First-principles data

1. tetragonal ordered Hg0.8Zn0.2Te (I-4m2, no. 119), (110) in-plane biaxial strain of +2.25%: PET-OMAD-S (machine-learned potential) mean atomic volume 33.6 Å³ per atom
2. bcc titanium: PBEsol mean atomic volume 16.5 Å³ per atom [expt.: volume 17.68 Å³/atom (298 K, diffraction)]
3. orthorhombic Cs4AlVP4 (I222, no. 23): PBE mean atomic volume 34.7 Å³ per atom
4. monoclinic PtNi3SiGe3 (Pm, no. 6), -0.8% uniaxial deformation along [001]: SevenNet-0 (machine-learned potential) mean atomic volume 14.1 Å³ per atom
5. orthorhombic Y3GaN4 (Cmmm, no. 65): PBEsol mean atomic volume 13.3 Å³ per atom
6. low quartz (silica): PBEsol mean atomic volume 12.9 Å³ per atom [expt.: volume 12.56 Å³/atom (diffraction)]
7. tetragonal BaSnHf2O6 (P4/mmm, no. 123): SevenNet-0 (machine-learned potential) mean atomic volume 14.5 Å³ per atom
8. Zr2NbCN2 (Pm): MACE-MPA-0 (machine-learned potential) mean atomic volume 12.9 Å³ per atom
9. ReO3-type tungsten trioxide: r²SCAN mean atomic volume 13.7 Å³ per atom [expt.: WO3 (P21/c): volume 13.22 Å³/atom (diffraction)]
10. rhombohedral Nb4MoN5 (R-3m, no. 166): SevenNet-l3i5 (machine-learned potential) mean atomic volume 10.9 Å³ per atom
11. tetragonal NaCuS (P4/nmm, no. 129), (001) in-plane biaxial strain of +3%: r²SCAN mean atomic volume 17.3 Å³ per atom
12. tetragonal Ca2BiTaO6 (I4/m, no. 87): LDA mean atomic volume 13.6 Å³ per atom